First-principles data

S3Se5TaW2Zr (Pm, No. 6) by MACE-MPA-0 (machine-learned potential) (remark: doubtful: it includes the strain energy of another functional's geometry) -> formation energy -0.83 eV per atom
MoSeTe (C2/m, No. 12), nanosheet, 1 layer by rev-vdW-DF2 -> formation energy -0.37 eV per atom
InP by r2SCAN meta-GGA (remark: doubtful: it includes the strain energy of another functional's geometry) -> formation energy -0.38 eV per atom [observed: formation enthalpy -75 kJ/mol, or -0.39 eV/atom (298 K, thermochemical tables)]
In3O6Sc (R3, No. 146) by SevenNet-l3i5 (machine-learned potential) -> formation energy -2.04 eV per atom
CaO6Ru2Sr (I-42m, No. 121) by DFT-LDA (remark: doubtful: it includes the strain energy of another functional's geometry) -> formation energy -2.35 eV per atom
Cd4S4Se3TeZn4 (Pm, No. 6) by r²SCAN+D4 -> formation energy -0.80 eV per atom
Si3AsP2, sheet by DFT (PBE) -> formation energy -0.14 eV per atom
CdPb3Sn2Te6 (Cmmm, No. 65) by PET-OMat-S (machine-learned potential) -> formation energy -0.35 eV per atom
α-quartz SiO2 (P3221) by DFT-LDA (remark: doubtful: it includes the strain energy of another functional's geometry) -> formation energy -3.04 eV per atom [observed: formation enthalpy -911 kJ/mol (α quartz, 298.15 K)]
Na2O3Te (P-3, No. 147) by MACE-MPA-0 (machine-learned potential) -> formation energy -1.61 eV per atom [observed: Na2O3Te (P21/c): formation enthalpy -1003 kJ/mol]
CdMg2O6Zn3 (R3, No. 146) by SevenNet-l3i5 (machine-learned potential) -> formation energy -1.76 eV per atom
beta-SiZr by DFT (PBE) -> formation energy -0.95 eV per atom [observed: SiZr (orthorhombic): formation enthalpy -35.4 kcal/mol]
AlCu2InO4 (C2/m, No. 12) by SevenNet-0 (machine-learned potential) -> formation energy -1.59 eV per atom
Hf2GeSiO8 (I-4) by DFT (PBE) -> formation energy -2.79 eV per atom
S3SiZn (R3m, No. 160) by DFT (PBEsol) (remark: doubtful: it includes the strain energy of another functional's geometry) -> formation energy -0.52 eV per atom
SiSn (Cm) by DFT (PBEsol) -> formation energy 0.13 eV per atom
Cd2S3Sn (P21/m, No. 11) by DFT (PBE) -> formation energy -0.49 eV per atom
CoSiV (F-43m, No. 216) by DFT (PBEsol) -> formation energy -0.61 eV per atom
In2GaSb2As (Imm2) by r²SCAN+D4 (remark: doubtful: it includes the strain energy of another functional's geometry) -> formation energy -0.24 eV per atom
rhombohedral perovskite Cl3CsGe by SCAN (remark: doubtful: it includes the strain energy of another functional's geometry) -> formation energy -1.56 eV per atom
Pb2ZrTiO6 (Amm2) by r2SCAN meta-GGA -> formation energy -2.66 eV per atom
Hf2Se6Ti (C2/m, No. 12) by MACE-MPA-0 (machine-learned potential) (remark: doubtful: it includes the strain energy of another functional's geometry) -> formation energy -1.26 eV per atom
Cl12CsPt2Rb3 (P-4m2, No. 115) by MACE-MPA-0 (machine-learned potential) -> formation energy -1.37 eV per atom
Li6VBr7Cl (I4mm) by DFT (PBEsol) (remark: doubtful: it includes the strain energy of another functional's geometry) -> formation energy -1.56 eV per atom
GeSb2Se2Te2 (R3m, No. 160), nanosheet, 1 layer by DFT-LDA -> formation energy -0.08 eV per atom
GeN8Si2SnZn4 (P1, No. 1) by PET-MAD-S 1.6 (machine-learned potential) -> formation energy -0.59 eV per atom
As3BiFe4V4 (P-43m, No. 215) by r2SCAN meta-GGA -> formation energy -0.15 eV per atom
TaNb3C4 (R-3m) by PET-OMat-S (machine-learned potential) -> formation energy -0.55 eV per atom
hexagonal GeO2 by DFT-LDA -> formation energy -1.85 eV per atom [observed: formation enthalpy -132.6 kcal/mol (hexagonal)]
Ge7SiSn2 (Imm2, No. 44) by r²SCAN+rVV10 (remark: doubtful: it includes the strain energy of another functional's geometry) -> formation energy 0.05 eV per atom
Mo2SeTe3 (Pmn21, No. 31), nanosheet, 1 layer by vdW-DF-C09 -> formation energy -0.21 eV per atom
ZrRe2 (P63/mmc) by AM05 (remark: doubtful: it includes the strain energy of another functional's geometry) -> formation energy -0.34 eV per atom